DFT results

* RuSc6Te2 [P-62m, hexagonal]: GGA-PBE net magnetization 0.0 μB/atom
* FePt3 [I4/mmm]: r2SCAN meta-GGA net magnetization 1.1 μB/atom; vs measured: Fe0.25Pt0.75 (alloy, Fm-3m): saturation moment per atom 0.94 μB (4.2 K, magnetization)
* CrCs2GeCl6 [I4/mmm, tetragonal]: r2SCAN+U+rVV10 net magnetization 0.0 μB/atom
* Sc4Fe2PdHg [R-3m]: r2SCAN meta-GGA net magnetization 0.0 μB/atom
* Na2MoO4 [Fddd]: r2SCAN meta-GGA net magnetization 0.0 μB/atom
* CsRbS [P4/nmm]: r2SCAN+rVV10 net magnetization 0.0 μB/atom
* TbB3O6 [P63, hexagonal]: GGA-PBE (remark: 4f moments left out) net magnetization 0.0 μB/atom
* K3BAs2 [C2/c, monoclinic]: r2SCAN+rVV10 net magnetization 0.0 μB/atom
* LuTlCs2F6 [Fm-3m, cubic]: GGA-PBE net magnetization 0.0 μB/atom
* Ga2AuPd2Sr [Imma, orthorhombic]: r2SCAN meta-GGA net magnetization 0.0 μB/atom
* PaInO4 [I41/a, tetragonal]: r2SCAN meta-GGA net magnetization 0.0 μB/atom
* Sn4Ni5CoTi4 [I-42m, tetragonal]: GGA-PBEsol net magnetization 0.0 μB/atom